Q: What does LDA give for a neutral O interstitial in ZnAl2S4 (Fd-3m) (28-atom cell, from the pure elements)?
A: The formation energy is -0.88 eV.

Q: What does r2SCAN0 give for the (11-20) face of YAlInN3 (P3m1) (8.1 Å film)?
A: The electron affinity is 2.17 eV.

Task: estimate the GGA-PBEsol result for the (11-20) face of iron palladium (R-3m) (6.7 Å film).
Answer: surface energy 2.04 J/m2

Q: What does r2SCAN+D3(BJ) give for a free-standing 2D crystal of In6TeSe2S3 (Cm) (1 layer) (remark: doubtful: it includes the strain energy of another functional's geometry)?
A: The cleavage energy is 0.24 J/m2.

Task: estimate the GGA-PBEsol result for the (11-20) face of InAu2Bi (P-6m2) (4.4 Å film).
Answer: surface energy 0.67 J/m2

Q: What does PET-OMAD-S (machine-learned potential) give for a free-standing 2D crystal of ZrTiSe4 (P2/m) (1 layer) (remark: doubtful: it includes the strain energy of another functional's geometry)?
A: The formation energy is -1.20 eV/atom.

Task: estimate the PET-OMat-S (machine-learned potential) result for the (001) face of TiW4 (C2/m) (8.2 Å film).
Answer: surface energy 3.60 J/m2

Task: estimate the GGA-PBEsol result for Ge2N2O (Cmc2_1).
Answer: volume 13.8 Å³/atom
As measured, it has a volume of 13.68 Å³/atom (diffraction).

Q: What does WC give for the (001) face of bismuth trifluoride (Pnma) (7.6 Å film)?
A: The electron affinity is 3.07 eV.

Q: What does PBE+D3(BJ) give for hexagonal gallium(II) sulfide?
A: The lattice constant a is 3.587 Å, the lattice constant c is 15.42 Å, the density is 3.936 g/cm³, the mean distance to the nearest neighbour is 2.340 Å and the mean spacing of the layers is 7.709 Å.
In experiments on GaS (P63/mmc), a = 3.59 Å and the density is 3.86 g/cm³ (hexagonal (lamellar)).

Q: What does LDA give for In5AlGa2Te8 (C2)?
A: The volume is 28.3 Å³/atom.

Task: estimate the GGA-PBE result for the point defect Nb_Zr (site 2 of 4) in Zr8C3N5 (Cmm2) (12.5% Nb).
Answer: lattice constant a 6.526 Å, lattice constant b 9.228 Å, lattice constant c 6.527 Å, mean distance from the doped site to its 6 nearest neighbours 2.292 Å and change in volume per atom -1.569 %

Q: What does GGA-PBE give for the (11-20) surface of ferroelectric LiNbO3 (R3c) (5.1 Å film)?
A: The electron affinity is 2.67 eV.
When LiNbO3 (R3c) is measured, the electron affinity is 1.5 eV.

Task: estimate the GGA-PBEsol result for the neutral point defect Cu_i in LuNiP (F-43m) (24-atom cell, from the pure elements).
Answer: formation energy 1.82 eV

Task: estimate the RPBE result for the (11-20) face of Mg5S4Te (R-3m) (7.5 Å film).
Answer: ionization energy 4.41 eV

Q: What does SevenNet-0 (machine-learned potential) give for the (100) face of tin dioxide (P4_2/nmc) (7.2 Å film)?
A: The surface energy is 0.78 J/m2.

Q: What does GGA-PBEsol give for the (110) face of niobium carbide (F-43m) (10.2 Å film)?
A: The work function is 3.93 eV.
When NbC (Fm-3m) is measured, the work function is 4.02 eV (298 K).

Task: estimate the rev-vdW-DF2 result for the (100) face of TiGaSb (Fdd2) (6.6 Å film) (remark: doubtful: it includes the strain energy of another functional's geometry).
Answer: surface energy 1.26 J/m2

Task: estimate the revPBE result for the (100) surface of TiO2-II (Pbcn) (9.1 Å film).
Answer: electron affinity 5.16 eV
In experiments on TiO2 (phase not stated), the electron affinity is 4 eV.

Task: estimate the r²SCAN result for Au2As3 (C2/m).
Answer: formation energy -0.06 eV/atom

Q: What does GGA-PBEsol give for the (010) surface of In2GaSb3 (Imm2) (13.5 Å film)?
A: The calculated band gap is 0.29 eV.

Task: estimate the GGA-PBE result for the (11-20) surface of Sr2H3I (P-3m1) (6.4 Å film).
Answer: ionization energy 3.94 eV

Q: What does GGA-PBE give for the neutral point defect Nb_Mo in NbMo (Cmmm) (32-atom cell, Mo-rich)?
A: The formation energy is 0.24 eV.

Q: What does SevenNet-0 (machine-learned potential) give for the point defect Al_In in Heusler LuCu2In (1 in 8)?
A: The substitution energy is -0.34 eV.